Computed values

We ran LDA+SOC on Fe2In (P-3m1) and found that its total magnetic moment per atom is 1.53 μ_B/atom.
We ran DFT-r2SCAN on Ga2NiHf (Cmcm, No. 63) and found that its E_f is -0.58 eV atom⁻¹.
We ran revTPSS on CuCaO2 (Pmmn, No. 59) (remark: doubtful: it includes the strain energy of another functional's geometry) and found that its E_f is -1.65 eV atom⁻¹.
We ran DFT-HSE06 on SnZrSe4 (P2/m, No. 10) and found that its DOS within ~0.2 eV of E_F is 0.054 states/eV per atom.
Measurements on C5H6O2 (P21/c) find a = 9.1 Å (single crystal, 163 K, single-crystal X-ray diffraction, on the paper's own axes). When C5H6O2 (P21/c) is calculated with r²SCAN+D3(BJ), the a-axis length is 8.854 Å, the b lattice parameter is 10.70 Å, the cell length c is 11.22 Å, the D_calc is 1.470 g/cm3, the average nearest-neighbor distance ⟨d_NN⟩ is 1.116 Å and the angle between the a and c axes of the conventional cell is 123.5 °.
When Sn3N4 (tin nitride) (Pnma, No. 62) is calculated with GAM, the cell volume per atom is 13.7 Å^3/atom.
As measured, Ir (Fm-3m) has a volume of 14.15 Å³/atom (diffraction). When Ir (iridium) is calculated with PET-OMat-S (machine-learned potential), the cell volume per atom is 14.5 Å^3/atom.
When Pt2ZrY (P4/mmm, No. 123) is calculated with PET-OMAD-S (machine-learned potential), the elastic stiffness constant C44 is 30.57 GPa, the VRH Poisson's ratio is 0.375, the polycrystalline longitudinal elastic wave velocity v_l is 3.778 km s⁻¹, the v_t (polycrystal) is 1.690 km s⁻¹ and the θ_D^el is 210.8 K.